DFT results

formula & symmetry & system & theory & result & measured \\
\hline
monoclinic AgLa$_{2}$As$_{2}$O & C2/m & -0.8% uniaxial strain along [001] & PBEsol & strain-induced change in total energy 0.230 meV atom⁻¹; σ$_{uniaxial}$ (tensile > 0) -0.381 GPa & - \\
W4Fe5Ge & P4/mmm & - & r2SCAN & average DOS within approximately ±0.2 eV of the Fermi level 0.638 states/eV per atom; DOS spin polarization near E$_{F}$ 8.19 %; maximum local spin moment 2.258 Bohr magnetons & - \\
cubic CuNiLa$_{2}$ & Fm$\bar{3}$m & - & PBEsol & E$_{f}$ -0.13 eV atom⁻¹ & - \\
tetragonal Sn$_{8}$GePb$_{7}$ & P$\bar{4}$ & - & WC & average DOS within approximately ±0.4 eV of the Fermi level 0.199 states/eV per atom & - \\
hcp Pt & P63/mmc & - & MACE-MPA-0 (machine-learned potential) & volume 15.9 Å³/atom & Pt (Fm-3m): volume 15.08 Å³/atom (diffraction) \\
tetragonal AlCu$_{14}$Mn & P4/mmm & - & PBEsol & E$_{f}$ -0.01 eV atom⁻¹ & - \\
rhombohedral NbTlBa$_{2}$O$_{6}$ & R$\bar{3}$ & +0.8% uniaxial strain along [0001] & PBEsol & volume 14.8 Å³/atom & - \\
trigonal Sn$_{2}$TiY$_{3}$N$_{2}$ & P3m1 & - & r2SCAN & E$_{f}$ -1.21 eV atom⁻¹ & - \\
AgCoI4 & C2 & - & r2SCAN & net magnetic moment μ 0.00 μB/atom & - \\
orthorhombic ordered Sn$_{0.4}$Ge$_{0.6}$Se & Immm & +3% biaxial strain in the (001) plane, other dimensions held & vdW-DF2 & strain-induced change in total energy 14.77 meV atom⁻¹; direction-averaged in-plane stress σ$_{ip}$ (positive for tension) 2.691 GPa & - \\
hexagonal CdNb$_{4}$C$_{2}$As & P$\bar{6}$m2 & - & PBEsol & average DOS within approximately ±0.2 eV of the Fermi level 0.340 states/eV per atom & - \\
orthorhombic CO$_{2}$ & Pbcn & - & GW (G₀W₀@HSE06) & theoretical electronic band gap 10.99 eV & - \\
tetragonal LiRu$_{5}$Hf$_{4}$ & P4/mmm & - & r2SCAN & elastic stiffness c44 45.26 GPa; Poisson's ratio from the Hill-averaged bulk and shear moduli 0.315; longitudinal wave velocity of the polycrystalline aggregate 4.654 km s⁻¹; polycrystalline transverse sound velocity 2.418 km s⁻¹; θ$_{D}$ from the mean sound velocity 319.5 K & - \\
tetragonal Ag$_{6}$PNbS$_{8}$ & P$\bar{4}$m2 & - & PBEsol & E$_{f}$ -0.28 eV atom⁻¹ & - \\
tetragonal Sn$_{2}$InAu$_{12}$ & I4/m & - & PET-OMAD-S (machine-learned potential) & elastic stiffness c44 20.27 GPa; Poisson's ratio from the Hill-averaged bulk and shear moduli 0.442; longitudinal wave velocity of the polycrystalline aggregate 3.010 km s⁻¹; polycrystalline transverse sound velocity 0.972 km s⁻¹; θ$_{D}$ from the mean sound velocity 125.8 K & - \\
cubic ordered NiSi$_{0.5}$Ge$_{0.5}$ & Fm$\bar{3}$m & at 12 GPa & PBEsol & volume 11.1 Å³/atom & - \\